According to GGA-PBEsol, TaPt2 (space group Cmcm) (-1.5% uniaxial strain along [100]) has a lattice parameter a of 8.265 Å, a unit-cell edge length b of 4.821 Å, a lattice constant c of 4.745 Å, a mass per unit volume of 20.06 g cm⁻³, a ⟨d_NN⟩ of 2.705 Å and a distance from platinum to the closest atom in its first coordination shell of 2.703 Å. Experimentally, TaPt2 (Cmcm) has a = 8.403, b = 4.785, c = 4.744 Å (diffraction, on the paper's own axes).
According to r²SCAN, K3TaS2Se2 (space group Fmm2, no. 42) (lattice fixed to that of Rb3TaS2Se2) has a total (electronic + ionic) dielectric constant of 9.0.